BaGdO3 in R-3c by r2SCAN meta-GGA -> E$_{form}$ -2.94 eV per atom
intermetallic LaZnAl in C2/m by DFT (PBEsol) -> Debye temperature from elastic constants 309.1 K
Ag$_{2}$GeS$_{3}$ (100) surface in Imm2, d$_{slab}$ = 5.7 Å by HSE06 hybrid DFT -> surface energy 0.24 J/m2
intermetallic RuSn$_{2}$ in I4/mcm, point defect Ge$_\text{Sn}$, 6.25% Ge-doped by r2SCAN meta-GGA -> a-axis lattice constant 6.346 Å, lattice parameter c 5.762 Å, ⟨d$_{NN}$⟩ (dopant site, 15-fold coordination) 3.190 Å, change in average atomic volume -1.191 %
HBiSe$_{2}$O$_{6}$ in Cmc2$_{1}$ by HSE06+D3(BJ) -> calculated energy band gap 4.87 eV
intermetallic CoPt$_{3}$Ni$_{2}$ (100) surface in C2/m, d$_{slab}$ = 6.5 Å by r2SCAN+rVV10 -> net magnetization 0.88 μB/atom
intermetallic Co$_{2}$Cu$_{5}$Al in Pmm2 by r2SCAN meta-GGA -> E$_{form}$ 0.00 eV per atom
intermetallic ZrAu$_{6}$Ag in C2/m, point defect V$_\text{Zr}$ (q = 0), supercell size: 32 atoms by HISS -> density of states within about 0.4 eV of the Fermi energy 0.314 states/eV per atom
intermetallic IrCo$_{4}$Al$_{5}$ in Cmmm by HSE06 hybrid DFT (remark: doubtful: it includes the strain energy of another functional's geometry) -> E$_{form}$ -0.59 eV per atom
lanthanum gold germanide La$_{2}$AuGe in Fm-3m, (110) slab, d$_{slab}$ = 5.3 Å by HSE06 hybrid DFT -> E$_{vac}$ − E$_{F}$ 2.86 eV
palladium telluride Pd$_{2}$Te$_{3}$ in R-3c by DFT (PBEsol) -> density of states within about 0.2 eV of the Fermi energy 0.478 states/eV per atom
LaCuO3 in R-3c by PBEsol+DMFT -> maximum long-time d-shell magnetic moment in the paramagnetic phase 0.100 μ_B, maximum short-time (τ = 0) d-shell moment 0.941 μ_B
Sc2TiSnN in P4/mmm by HSE06 hybrid DFT -> C$_{33}$ 306.6 GPa, C$_{44}$ 73.09 GPa, Poisson's ratio (Voigt–Reuss–Hill average) 0.264
magnesium yttrium tin nitride Mg$_{2}$YSnN in P4/mmm, point defect Mg$_\text{Y}$ (q = 0), 30-site supercell, all Δμ = 0 relative to the elemental phases by r2SCAN+SOC (remark: doubtful: it includes the strain energy of another functional's geometry) -> E$_{form}$ 2.12 eV
rock-salt plutonium monotelluride (110) surface, d$_{slab}$ = 8.7 Å by DFT-LDA -> net magnetization 2.94 μB/atom
lutetium oxybromide, point defect Te$_\text{Br}$ in a sheet, 12.5% Te-doped by r2SCAN meta-GGA (remark: doubtful) -> E$_{vac}$ − E$_{F}$ 5.97 eV
Pb$_{4}$TeSe$_{3}$ in C2/m by GFN1-xTB (tight binding) (remark: doubtful: the cell and its end members may not have kept one structure) -> E$_{mix}$ (ref. PbTe and PbSe, both Cmcm) 0.923 meV atom⁻¹
niobium chromium boride Nb$_{2}$CrB$_{2}$ in P4/mbm by DFT (PBEsol) -> calculated energy band gap 0.00 eV
LiMgCl$_{2}$Br in P2$_{1}$/m by HSE06 hybrid DFT -> calculated energy band gap 6.15 eV
HfTi$_{3}$As$_{2}$P$_{2}$ (11-20) surface in P3m1, d$_{slab}$ = 8.9 Å by r2SCAN meta-GGA -> average nearest-neighbour interatomic distance 2.427 Å, geometric slab thickness excluding atomic radii 7.582 Å, shortest nearest-neighbor distance 2.327 Å
Mg$_{2}$Cd$_{2}$S$_{3}$Se in Amm2 by DFT (PBEsol) -> volume per atom 24.5 Å^3/atom
Na2LaSbTe4 in P2/m, neutral La-on-Sb antisite, 32-atom cell, from the pure elements by DFT (PBEsol) -> E$_{form}$ -3.80 eV
intermetallic TiTaMo$_{2}$ in P4mm by r2SCAN meta-GGA -> a-axis lattice constant 3.158 Å, lattice parameter c 6.561 Å
titanium niobium germanide Ti$_{3}$Nb$_{3}$Ge$_{4}$ in Amm2 by OFR2 (remark: doubtful: it includes the strain energy of another functional's geometry) -> E$_{form}$ -0.62 eV per atom
hexagonal InGaO$_{3}$ in P6$_{3}$/mmc, point defect Ru$_\text{In}$, 1 of 6 replaced by HSE06 hybrid DFT (remark: doubtful: it includes the strain energy of another functional's geometry) -> substitution energy 2.61 eV
NaNiO2 in P21/c by DFT (PBEsol) -> volume per atom 9.8 Å^3/atom; vs experimental value: NaNiO2 (C2/m): volume = 9.98 Å³/atom (diffraction)
Ta6Zn7 in R-3m, (10-11) surface, 8.5 Å film by HSE06 hybrid DFT -> E$_{vac}$ − E$_{F}$ 4.09 eV
intermetallic MgZn$_{2}$Al$_{2}$ (100) surface in I4/mmm, d$_{slab}$ = 9.7 Å by DFT (PBEsol) -> E$_{vac}$ − E$_{F}$ 4.23 eV
Ta2Nb2As5P3 in Cm, neutral As-on-Ta antisite (next to 4 As, 1 Nb, 4 P and 2 Ta), 36-atom cell, from the pure elements by r2SCAN meta-GGA -> E$_{form}$ 4.58 eV
tetragonal sodium thioantimonate, point defect V$_\text{Sb}$ (q = 0), supercell size: 32 atoms by DFT-LDA -> M$_{tot}$ per cell 2.999 μ_B, max. atomic spin moment m$_{s}$ 0.373 μ_B
strontium arsenide Sr$_{2}$As in I4/mmm, point defect As$_\text{i}$ (q = 0), supercell size: 30 atoms by r2SCAN meta-GGA -> maximum atomic displacement in the host lattice 1.180 Å
TiCo2NiSi5 in P3m1, Mn substituting for Ti, 1 in 4 by r2SCAN meta-GGA -> density of states within about 0.4 eV of the Fermi energy 0.354 states/eV per atom, spin polarization near the Fermi level 1.63 %, M$_{tot}$ per cell 1.84 μ_B, max. atomic spin moment m$_{s}$ 2.854 μ_B